Simulation summary

r²SCAN+rVV10 predicts that Ba$_{3}$Se$_{2}$F$_{2}$ [R$\bar{3}$m] has a magnetic moment per atom of 0.00 μB/atom.
r²SCAN+rVV10 gives the (001) facet of CsBeBN$_{2}$ [Fmmm] an ionization potential (IP) of 1.17 eV.
learned potential, on a structure that it relaxed and DFT didn't predicts that the (0111) facet of Ni$_{2}$Cu$_{5}$Zn$_{4}$ [Immm] has a MLIP adsorption energy of H (MLIP-relaxed structure, no DFT relaxation) of -0.49 eV, a ML-potential ΔE$_{ads}$(CH$_{3}$) on the ML-relaxed, not DFT-relaxed, structure of 0.74 eV and a H adsorption energy minus CH$_{3}$ adsorption energy from a machine-learned potential (geometry optimised with that potential, not DFT) of -1.23 eV.
a learned potential, on a structure that the potential relaxed and DFT didn't predicts that ZrPS [P4/nmm] has a V$_{MLIP}$ (MLIP-relaxed geometry, not DFT-relaxed) of 16.54 Å3/atom, a formation energy from a machine-learning potential on its own relaxed structure without DFT relaxation of -1.441 eV per atom and a ΔE$_{MLIP}$ vs. competing phases (MLIP-relaxed, not DFT-relaxed) of 39 meV atom⁻¹.
r²SCAN predicts that the (121) facet of LaScO$_{3}$ [Imma] has a surface energy σ of 1.17 J m⁻².
Measurements on Mn4Al11 (P-1) find a volume of 14.45 Å³/atom (diffraction). r²SCAN gives low-temperature Mn$_{4}$Al$_{11}$ an average volume per atom of 14.2 Å3/atom.
Experiment gives Sr2Pd2In (C2/c) a volume of 25.54 Å³/atom (diffraction). r²SCAN predicts that Sr2Pd2In [C2/c] has an average volume per atom of 25.7 Å3/atom.
r²SCAN+rVV10 gives TlSrF5 [C2/c] an E$_{f}$ of -3.06 eV per atom.